Computed values

r²SCAN predicts that ZrTi2Te (Cmcm) has an average volume per atom of 19.9 Å^3/atom.
r²SCAN gives Heusler GdAg2In an average volume per atom of 21.4 Å^3/atom. In experiments on GdAg2In (Fm-3m), the volume is 21.12 Å³/atom (diffraction).
r²SCAN predicts that ZrTi2Se4 (C2/m, #12) has an average volume per atom of 21.3 Å^3/atom.
r²SCAN gives MnRhIrAl (F-43m, #216) an average volume per atom of 13.7 Å^3/atom.
r²SCAN gives Tl2CaOsO6 (C2/m, #12) an average volume per atom of 14.5 Å^3/atom.
r²SCAN gives Y4Sn2N (I4/mmm, #139) an average volume per atom of 25.1 Å^3/atom.
r2SCAN+rVV10 gives C14H12Cl2Cu2N6 (C2/c, #15) an average volume per atom of 9.9 Å^3/atom.
r2SCAN+U gives Ba2CoTiO6 (C2/m) an average volume per atom of 13.3 Å^3/atom.
r²SCAN predicts that HfMnGa2 (P4/mmm, #123) has an average volume per atom of 16.4 Å^3/atom.
r²SCAN predicts that La3O2N (Pnma) has an average volume per atom of 17.5 Å^3/atom.
r²SCAN predicts that CsKPoO3 (P-3m1) has an average volume per atom of 23.3 Å^3/atom.
r2SCAN+rVV10 gives C8H2CdCl2O4 (P21/c, #14) an average volume per atom of 12.6 Å^3/atom.